| compound | space group | case | functional | result | experiment |
|---|---|---|---|---|---|
| W | Im-3m | - | r2SCAN | isotropic Poisson ratio (VRH) 0.285; longitudinal wave velocity of the polycrystalline aggregate 5.276 km s⁻¹; transverse elastic wave velocity in the polycrystal 2.894 km s⁻¹; elastic-constant Debye temperature TD 381.9 K | Poisson's ratio 0.28 (polycrystal, 295 K), longitudinal speed of sound 5.22 km/s (ultrasonic), transverse speed of sound 2.88 km/s, Debye temperature 388 K (calorimetric) |
| TiRhCu2Ni2 | #115 | superlattice period 2 + 2 | WC | ΔHf -0.24 eV per atom | - |